Calculated properties

Crystal	Space group	System	observed	Theory	Result
Pt3Co	P4/nmm	on the lattice of CoMn3	unstrained Co0.25Pt0.75 (Pm-3m): saturation moment per atom = 0.61 μB	BEEF-vdW	total magnetic moment per atom 0.30 Bohr magnetons per atom
In2TeS	P4/mmm	-	-	r²SCAN	average DOS within approximately ±0.2 eV of the Fermi level 0.352 states/eV per atom; average Fermi velocity 9.229 10⁵ m/s